Computed values

1. CsClF6 (11-20) (R-3, No. 148), 3.9-Å-thick slab: HSEsol computed band gap 4.08 eV
2. ilmenite cadmium titanium oxide (R-3, No. 148): PBEsol computed band gap 2.98 eV; vs measured: CdTiO3 (R-3): band gap = 4.0 eV (film, 151.04 nm, UV-Vis transmission)